Calculations on monoclinic BeSi6C6 (#12) (no spin) with HSE06 hybrid DFT yield a computed band gap Eg of 1.01 eV.

In experiments on ScNbO4 (P2/c), the optical gap is 4.8 eV (from a fit with excitons, not a Tauc plot, at room temperature, by diffuse reflectance, on a powder). With HSE06 hybrid DFT, we obtain for wolframite-type ScNbO4 (P2/c) a computed band gap Eg of 5.20 eV.

With r2SCAN+D4, we obtain for orthorhombic silicon monoselenide (#36) a computed band gap Eg of 0.62 eV.

Calculations on delafossite copper aluminum oxide (#166) with HSE06 hybrid DFT yield a computed band gap Eg of 3.49 eV.

With HSE06 hybrid DFT, we obtain for monoclinic BaSbTe3 (#14) a computed band gap Eg of 0.00 eV.

With r2SCAN meta-GGA, we obtain for hexagonal MgNi3B2 (#191) a computed band gap Eg of 0.00 eV.

Experimentally, ZnSnSb2 (I-42d) has a band gap of 0.4 eV (chalcopyrite, 298 K). Calculations on tetragonal zinc tin antimonide (#122) with HSE06 hybrid DFT yield a computed band gap Eg of 0.58 eV.

Calculations on Sr3SnS4 (I-43m) with r2SCAN meta-GGA yield a computed band gap Eg of 1.28 eV.

Calculations on monoclinic Ag3Ir5S9 (#12) with HSE06 hybrid DFT yield a computed band gap Eg of 0.61 eV.

Calculations on hexagonal WMo3Se8 (#187) with r2SCAN+rVV10 yield a computed band gap Eg of 0.98 eV.

With HSE06 hybrid DFT, we obtain for cubic Sr2AuSb (#225) a computed band gap Eg of 0.85 eV.

Calculations on monoclinic AsTe2 (#14) with r2SCAN+rVV10 yield a computed band gap Eg of 0.56 eV.

Calculations on Na3TaNb2O6 (P63/mmc) with HSE06 hybrid DFT yield a computed band gap Eg of 2.15 eV.

With r2SCAN+rVV10, we obtain for triclinic CsLaIn4I8 (#1) a computed band gap Eg of 2.27 eV.

With HSE06 hybrid DFT, we obtain for ZnSb2 (Pna21) a computed band gap Eg of 1.22 eV.

With r2SCAN+rVV10, we obtain for cubic Lu4C3 (#220) a computed band gap Eg of 0.72 eV.

With HSE06 hybrid DFT, we obtain for AuInSiTe4 (I-4) a computed band gap Eg of 1.54 eV.

In the lab, ZnGa2GeN4 (alloy, P63mc) shows a band gap of 3.02 eV. Calculations on tetragonal ZnGa2GeN4 (#82) with HSE06 hybrid DFT yield a computed band gap Eg of 2.83 eV.

Calculations on Mg2CdTe3 (P3m1) with HSE06 hybrid DFT yield a computed band gap Eg of 2.44 eV.

Calculations on tetragonal Mg2Ti6Zn (#139) with r2SCAN+rVV10 yield a computed band gap Eg of 0.00 eV.

With HSE06 hybrid DFT, we obtain for rhombohedral Ga2SnSe3 (#160) a computed band gap Eg of 1.44 eV.

Calculations on ScTi2W3C6 (R3m) with r2SCAN meta-GGA yield a computed band gap Eg of 0.00 eV.

Calculations on Sr2PrY2As4Br (P63/mmc) with HSE06 hybrid DFT (remark: 4f levels left out) yield a computed band gap Eg of 0.29 eV.

Calculations on tetragonal ZnIn2SnAs4 (#82) with r2SCAN+rVV10 yield a computed band gap Eg of 0.21 eV.

Calculations on CsAgTe (C2/m) with HSE06 hybrid DFT yield a computed band gap Eg of 1.57 eV.

Calculations on tetragonal BeSiB2N4 (#121) with HSE06 hybrid DFT yield a computed band gap Eg of 4.94 eV.

With HSE06 hybrid DFT, we obtain for rhombohedral Ca5Pb3Zr8O24 (#146) a computed band gap Eg of 4.65 eV.

With HSE06 with spin-orbit coupling, we obtain for orthorhombic SnGeTe2 (#26) a computed band gap Eg of 0.42 eV.

With r2SCAN+rVV10, we obtain for tetragonal NaLi3Mg2Cd2Bi4 (#111) (remark: without spin-orbit coupling) a computed band gap Eg of 0.14 eV.

With HSE06 hybrid DFT, we obtain for orthorhombic CdZnAs4 (#22) a computed band gap Eg of 1.14 eV.

Measurements on TiSe2 (1T, normal (undistorted) phase, P-3m1) find a band gap of 0.08 eV (single crystal, ARPES). Calculations on TiSe2 (P63/mmc) with r2SCAN+D4 yield a computed band gap Eg of 0.00 eV.

Calculations on monoclinic Mg3Ga3N5 (#14) with HSE06 hybrid DFT yield a computed band gap Eg of 2.41 eV.